Task: estimate the DFT (LDA) result for AlInGa2S4Se2 (P1, triclinic) (uniaxial ε_[010] = +2.4%, ε_⊥ = 0).
Answer: computed E_g 0.5 eV

Task: estimate the hybrid DFT (HSE06) result for LuIr (P6_3/mmc, hexagonal).
Answer: E_f -0.8 eV per atom
Experiment gives LuIr (Pm-3m) a formation enthalpy of -171 kJ/mol (298 K, high temperature calorimetry).

Q: What does PET-MAD-S 1.6 (machine-learned potential) give for NiAs-type TiS (uniaxial ε_[1-100] = -3.6%, ε_⊥ = 0)?
A: The elastic strain energy is 11.97 meV/atom and the uniaxial stress (tension positive) is -7.301 GPa.

Q: What does DFT (LDA) give for Na2Li2SrP2 (R-3m, rhombohedral) (remark: doubtful: it includes the strain energy of another functional's geometry)?
A: The E_f is -0.7 eV per atom.

Task: estimate the revTPSS result for Hf2CSi (P6_3/mmc, hexagonal).
Answer: electronic DOS in a window of about ±0.2 eV centered on the Fermi energy 0.322 states/eV per atom

Q: What does MACE-MPA-0 (machine-learned potential) give for ordered Ti0.25Zr0.75 (Pm-3m, cubic)?
A: The E_f is 0.1 eV per atom.

Task: estimate the r2SCAN+rVV10 result for β-PbO (Pbcm, orthorhombic) ((100) in-plane biaxial strain of +1%).
Answer: average volume per atom 20 Å3/atom
When unstrained PbO (Pbcm) is measured, the volume is 19.22 Å³/atom (diffraction).

Q: What does DFT (PBEsol) give for InAl3As4 (P-43m) (-0.8% uniaxial strain along [001])?
A: The average volume per atom is 24 Å3/atom.

Task: estimate the DFT (LDA) result for Cs4Ca4SbPAs2 (I4mm, tetragonal).
Answer: incompressibility 24 GPa

Task: estimate the DFT (r2SCAN) result for rocksalt InN.
Answer: frequency of the highest optical mode at Γ in the computed cell 500.3 cm-1

Task: estimate the hybrid DFT (HSE06) result for TaVAu6 (Cmmm).
Answer: average volume per atom 17 Å3/atom

Q: What does DFT (PBEsol) give for Mg2Zn3S4Te (R3m, rhombohedral) ((0001) in-plane biaxial strain of -1.5%)?
A: The lowest zone-center optical phonon frequency (negative if imaginary) is 21.00 cm-1.

Task: estimate the SevenNet-0+D3(BJ) (machine-learned potential) result for Hg7Se6Te (R3m, rhombohedral) (remark: without LO-TO splitting).
Answer: highest-frequency Γ mode without LO–TO splitting 171 cm-1

Task: estimate the DFT (PBEsol) result for LiMgInO3 (Imm2, orthorhombic) (remark: without LO-TO splitting).
Answer: highest-frequency Γ mode without LO–TO splitting 572 cm-1

Q: What does DFT (PBEsol) give for LuTlSSe (P-6m2, hexagonal)?
A: The low-frequency dielectric constant is 23.

Task: estimate the MACE-MPA-0 (machine-learned potential) result for Ti2RuAl (Immm).
Answer: average volume per atom 15 Å3/atom

Q: What does DFT (r2SCAN) give for Gd3ScC (Pm-3m, cubic)?
A: The lowest zone-center optical phonon frequency (negative if imaginary) is 87.53 cm-1.

Q: What does DFT (PBEsol) give for Mn2P (I4/mcm, tetragonal)?
A: The lowest zone-center optical phonon frequency (negative if imaginary) is 194.4 cm-1.

Task: estimate the rVV10 result for TiO2 (P-3m1, trigonal).
Answer: frequency of the highest optical mode at Γ in the computed cell 613.3 cm-1

Task: estimate the DFT (PBEsol) result for ScHfN2 (P63/mmc).
Answer: lowest zone-center optical phonon frequency (negative if imaginary) 79.65 cm-1, phonon contribution to the basal-plane electrical resistivity at 300 K 20.84 μΩ·cm, c-axis electron-phonon resistivity at 300 K 10.63 μΩ·cm, λ_ep 0.386 and 300 K electron mean free path 8.554 nm

Task: estimate the DFT (r2SCAN) result for NbWRuCu (Pmm2, orthorhombic).
Answer: crystal density 12.45 g/cm3, average nearest-neighbor distance ⟨d_NN⟩ 2.690 Å, unit-cell edge length a 2.838 Å, unit cell dimension b 4.409 Å, c-axis length 4.704 Å and Ru-site bond length averaged over the 12 nearest neighbours 2.748 Å

Q: What does DFT (r2SCAN) give for RuCoPbO6 (P312) (at 8 GPa)?
A: The electronic DOS in a window of about ±0.2 eV centered on the Fermi energy is 0.295 states/eV per atom, the spin polarization near the Fermi level is -17.52 % and the largest on-site spin moment is 1.565 μB.

Task: estimate the DFT (PBEsol) result for ZnTi (P-6m2, hexagonal).
Answer: ρλ figure of merit for c-axis transport 29.87 10⁻¹⁶ Ω m²

Task: estimate the PET-OMat-S+D3(BJ) (machine-learned potential) result for BeMgZn2S4 (P-42m, tetragonal).
Answer: average volume per atom 19 Å3/atom